First-principles data

BaSmCo2O5 (space group Pmmm) was studied in DFT (r2SCAN) (remark: 4f levels left out), where its theoretical energy gap equals 0.32 eV.
Within DD-r²SCANH with spin-orbit coupling, Ba4ZrB9N9F12 (space group C2) is found to have a theoretical energy gap of 7.56 eV.
ilmenite-type ZnGeO3 was studied in hybrid DFT (HSE06), where its theoretical energy gap equals 4.42 eV.
Within HSE06+D3, HgHCO3 (space group P-1) is found to have a theoretical energy gap of 4.68 eV.
Within hybrid DFT (HSE06), CuZnAs (space group F-43m) is found to have a theoretical energy gap of 0.28 eV.
When Zn2Te3O8 (C2/c) is measured, the band gap is 3.75 eV (single crystal, optical absorption). Within hybrid DFT (HSE06), zincospiroffite (Zn2Te3O8) is found to have a theoretical energy gap of 4.83 eV.
Within hybrid DFT (HSE06), Li2BiInTe4 (space group I-42m) is found to have a theoretical energy gap of 0.51 eV.
HgPO3Cl (space group P21) was studied in hybrid DFT (HSE06), where its theoretical energy gap equals 4.35 eV.